Simulation summary

InCd2CuSe4 (Cm, no. 8) | HSE06 | calculated smallest direct gap 0.718 eV [measured: InCd2CuSe4 (alloy, F-43m): band gap 1.05 eV]
YOBr (R-3m) | HSE06+D3 | calculated smallest direct gap 5.411 eV
Ga4PAs2Sb (Amm2) | PBE0 | calculated smallest direct gap 1.147 eV
Ag2BeGeTe3Se (P1, no. 1), +3% isotropic strain within the (001) plane | HSE06 | calculated smallest direct gap 1.288 eV | energy relative to the unstrained cell 7.627 meV/atom | mean in-plane stress, positive in tension 1.454 GPa
HfCu2BaS4 (I222, no. 23), +2.4% uniaxial deformation along [100] | evGW0@r²SCAN | calculated smallest direct gap 2.682 eV
PbSr2S3 (P-3m1, no. 164) | DSH | calculated smallest direct gap 3.222 eV
PbRbSbCl6 (P312, no. 149), under an applied pressure of 0.5 GPa | HSE06 | calculated smallest direct gap 3.818 eV
Pb3Ge2Se2Te3 (R3m, no. 160), using the Pb3Sn2Se2Te3 cell parameters | HSE06 | calculated smallest direct gap 1.223 eV